Calculated properties

tetragonal AgLiZnS2 in I-4m2 by HSE06@PBE => computed direct band gap 1.889 eV
rhombohedral GaAlO3 in R-3 by PBE+D3(BJ) => computed direct band gap 3.888 eV [experiment: GaAlO3 (alloy, R-3c): band gap = 6.45 eV (film, XPS energy-loss onset)]
trigonal ZrSnS3Se in P3m1, at a pressure of 1.5 GPa by PBE0 => computed direct band gap 2.692 eV
rhombohedral KNaI2 in R-3m, -1.5% isotropic strain within the (0001) plane by DFT-PBE => computed direct band gap 3.833 eV
rhombohedral InGaS3 in R32, +1.6% isotropic strain within the (0001) plane by DFT-PBE => computed direct band gap 0.569 eV [experiment: unstrained InGaS3 (P61): band gap = 2.73 eV (imaging spectroscopic ellipsometry)]
H-LaBO3 in P21/m, -2% uniaxial strain along [001] by mBJ => computed direct band gap 4.383 eV
Y2O3 in R-3c, -0.75% biaxial strain in the (0001) plane by HSE06@PBE => computed direct band gap 6.365 eV [experiment: unstrained Y2O3 (cubic, Ia-3): band gap = 5.6 eV]
monoclinic CsRbI8 in Pc, +2% isotropic strain within the (001) plane by HSE06@PBE => computed direct band gap 2.656 eV
perovskite MgGeO3, -1.5% [001] uniaxial strain by HSE06@PBE => computed direct band gap 4.786 eV [experiment: unstrained MgGeO3 (Pbca): optical gap = 5.68 eV (polycrystal, 295 K, diffuse reflectance)]
hexagonal CdTe in P6_422 by SCAN => computed direct band gap 0.502 eV [experiment: CdTe (F-43m): band gap = 1.49 eV (300 K)]
orthorhombic HfZrO4 in Pmmn, at a pressure of 4.5 GPa by DFT-r2SCAN => computed direct band gap 4.810 eV
monoclinic Zr4N4SO in Cm, using the Ti4N4SO cell parameters by SCAN (remark: doubtful: a control may not isolate what it is meant to, or may not be quite as described) => computed direct band gap 2.922 eV